Calculated properties

formula; symmetry; case; theory; remark; result; experiment
cubic cesium iodide; -; -; PBE; -; mean atomic volume 50.7 A^3/atom; volume 47.62 Å³/atom (diffraction)
orthorhombic lead(II) oxide (PbO); Pmn21, orthorhombic; (010) biaxial strain, ε = -0.75%; LDA; doubtful; "strain energy per atom 1.042 meV/atom; avg. in-plane stress (+ = tension) -1.325 GPa"; -
o-hafnium oxide; Pca21, orthorhombic; at 10 GPa; r²SCAN; -; hole effective mass m_h* harmonically averaged over directions 2.042 m_e; -
tetragonal Sc2V2PtCu; P4/mmm, tetragonal; at 12 GPa; PBEsol; -; (V − V_0)/V_0 -7.641 %; -
orthorhombic Ni10Zn3Si3; Amm2, orthorhombic; (010) plane strained biaxially by +1.5%, remaining dimensions unchanged; PBEsol; -; "D(E) averaged from about 0.4 eV below to about 0.4 eV above E_F 0.534 states/eV per atom; strain energy per atom 5.724 meV/atom; avg. in-plane stress (+ = tension) 5.684 GPa"; -
trigonal GaAl2Sb2As; P3m1, trigonal; -; PBEsol; -; "length of lattice vector a 4.250 Å; cell length c 10.41 Å; theoretical density 4.509 g/cm3; average nearest-neighbor distance ⟨d_NN⟩ 2.563 Å"; -
monoclinic Hf2TiMoSi2; P21/m, monoclinic; (010) biaxial strain, ε = -1.2%; PBE; -; mean atomic volume 16.8 A^3/atom; -
tetragonal niobium arsenide (NbAs); I41md, tetragonal; -; WC; -; compression modulus 176 GPa; bulk modulus 180 GPa (tetragonal, high-pressure XRD)
face-centered cubic gold; -; -; r²SCAN; -; "D(E) averaged from about 0.2 eV below to about 0.2 eV above E_F 0.269 states/eV per atom; average v_F 14.30 10⁵ m/s; Hill shear modulus 18.34 GPa; E_VRH 52.91 GPa; Hill-averaged Poisson ratio 0.443; polycrystalline longitudinal sound velocity 3.095 km s⁻¹"; shear modulus 28.5 GPa (polycrystal, hard-drawn), Young's modulus 82.7 GPa (298 K), Poisson's ratio 0.42, longitudinal speed of sound 3240 m/s, or 3.24 km/s (293 K, hard-drawn)
cubic aluminum phosphide; -; (110) biaxial strain, ε = +0.8%; PBE; -; "theoretical density 2.281 g/cm3; average nearest-neighbor distance ⟨d_NN⟩ 2.389 Å; minimum first-shell coordination distance d_min of Al 2.389 Å; maximum distance from Al to its first-shell neighbors 2.397 Å; relative change in the (110) interplanar spacing -0.469 %"; unstrained AlP (cubic, F-43m): density 2.4 g/cm³ (300 K)
orthorhombic CoPbH3; Cmcm, orthorhombic; at 2 GPa; vdW-DF; -; D(E) averaged from about 0.2 eV below to about 0.2 eV above E_F 0.437 states/eV per atom; -
cubic Ta2MoOs; Fm-3m, cubic; (001) biaxial strain, ε = +3%; SevenNet-l3i5 (machine-learned potential); -; mean atomic volume 16.7 A^3/atom; -
monoclinic Ti3IrSi4; Pm, monoclinic; under uniaxial strain of -1.5% in the [100] direction; r²SCAN; -; "D(E) averaged from about 0.2 eV below to about 0.2 eV above E_F 0.534 states/eV per atom; strain energy per atom 2.421 meV/atom; tension-positive uniaxial stress -3.450 GPa"; -
monoclinic Sn4SSeTe2; Pm, monoclinic; -; rev-vdW-DF2; -; mean bond length between the Sn site and its 3 nearest neighbours 2.877 Å; -
tetragonal LiMg; P4/mmm, tetragonal; -; r²SCAN; doubtful: the k-mesh, or the interpolation on it, may be too coarse; "C11 39.07 GPa; C12 19.62 GPa; C13 21.29 GPa; C33 34.01 GPa"; -
rhombohedral NaLiTaNbO6; R3, rhombohedral; -; r²SCAN; doubtful: it includes the strain energy of another functional's geometry; formation energy -2.78 eV/atom; -
monoclinic CoAu2AgSn4; P2/m, monoclinic; -; MACE-MPA-0 (machine-learned potential); -; lowest optical phonon frequency at Γ (imaginary shown as negative) 20.59 cm-1; -
monoclinic KEuAu2Al2; Cm, monoclinic; -; PBE; -; mean atomic volume 24.3 A^3/atom; -
tetragonal KCuO; I4/mmm, tetragonal; constrained to the RbCuO lattice; PBEsol+U; doubtful; hole effective mass m_h* harmonically averaged over directions 3.749 m_e; -
trigonal ZrSeTe; P3m1, trigonal; -; LDA; -; "D(E) averaged from about 0.2 eV below to about 0.2 eV above E_F 0.266 states/eV per atom; average v_F 4.239 10⁵ m/s"; -
monoclinic TaMoO4; P21/c, monoclinic; -; PBEsol; -; formation energy -2.16 eV/atom; -
RbLiTaNbO6; R3m; -; PBE; -; conduction-band effective mass 0.73 m_e; -
monoclinic Pt4S3Se3Te2; Pm, monoclinic; under uniaxial strain of +1.6% in the [010] direction; PBEsol; -; "D(E) averaged from about 0.4 eV below to about 0.4 eV above E_F 0.244 states/eV per atom; strain energy per atom 2.084 meV/atom; tension-positive uniaxial stress 2.080 GPa"; -
rhombohedral InAlO3; R32, rhombohedral; R32 chemical order, 88% hetero-pairs; SevenNet-0+D3(BJ) (machine-learned potential); -; mean atomic volume 10.7 A^3/atom; -